First-principles data

When CuGaSTe (space group Cc) is calculated with PBEsol, the calculated E_gap is 0.56 eV.
We ran PBEsol on Fe5MnPt6 (space group Cmmm) (in the unit cell of MnFe5Ni6) (remark: doubtful) and found that its calculated E_gap is 0.00 eV.
We ran r2SCAN0 on AgCuGa2Se4 (space group C2) and found that its calculated E_gap is 2.17 eV.
We ran evGW0@r2SCAN on ZrPtS4 (space group P2/m) (+1% uniaxial strain along [001]) and found that its calculated E_gap is 1.74 eV.
We ran GW (G₀W₀@PBEsol) on B2Ca2O7Si (space group P-42_1m) (uniaxial strain ∥ [100]: +1%) and found that its calculated E_gap is 8.24 eV.
We ran PBEsol+DMFT on IrO8Ti2W (space group Cmm2) (uniaxial strain ∥ [001]: +1.5%) and found that its calculated E_gap is 0.00 eV.
When Ag8Tl (space group I4/mmm) is calculated with r2SCAN+rVV10, the calculated E_gap is 0.00 eV.
When Cd3Te4Zn (space group P-43m) is calculated with GW (G₀W₀@HSE06), the calculated E_gap is 2.03 eV.
We ran r2SCAN on BaO5TiZr (space group C2/c) (in the unit cell of BaZrGeO5) and found that its calculated E_gap is 4.05 eV.
When HfTi2Cr2N5 (space group R3m) (R3m order with 20% unlike pairs) is calculated with HSEsol, the calculated E_gap is 0.00 eV.
We ran r2SCAN+D3(BJ) on TiZrS2Se2 (space group P-3m1) and found that its calculated E_gap is 0.34 eV.
We ran HSE06 on Sr3RuFe2O9 (space group P-3m1) (-1% biaxial strain in the (11-20) plane) and found that its calculated E_gap is 0.00 eV.
We ran OFR2 on Ge2HfNi2Si2Zr3 (space group Cm) (5 GPa) and found that its calculated E_gap is 0.00 eV.
When carbon diselenide (space group P4_2/mnm) is calculated with M06, the calculated E_gap is 3.87 eV.
When Ni2SnV (space group P2_1/m) is calculated with BEEF-vdW, the calculated E_gap is 0.00 eV.
When CaCo2Pb2 (space group I4/mmm) is calculated with HSE06, the calculated E_gap is 0.00 eV.
When CH5NS2 (space group Pc) (4 GPa) is calculated with HSEsol, the calculated E_gap is 2.11 eV.
When AlInS3 (space group R3m) is calculated with ωB97X, the calculated E_gap is 7.45 eV.
When AlCoIrMn (space group P4/nmm) (uniaxial strain ∥ [001]: +2.4%) is calculated with MS-B86bl, the calculated E_gap is 0.00 eV.
We ran HSE06+D3(BJ) on Pt2SSeSnTe4 (space group Cm) and found that its calculated E_gap is 0.00 eV.
Measurements on Ca2FeO3Cl (P4/nmm) find an optical gap of 2.19 eV (from a direct-gap Tauc fit, at an unstated temperature, by optical absorption). When Ca2FeO3Cl (space group P4/nmm) is calculated with SCAN, the calculated E_gap is 0.00 eV.
We ran HSE06 on Cd8S3Se4Te (space group P4/mmm) and found that its calculated E_gap is 0.00 eV.
We ran GW (G₀W₀@r2SCAN) on N2SiSn (space group Ima2) and found that its calculated E_gap is 1.21 eV.
When calcium peroxide (space group C2/c) is calculated with GW (G₀W₀@PBE), the calculated E_gap is 6.09 eV.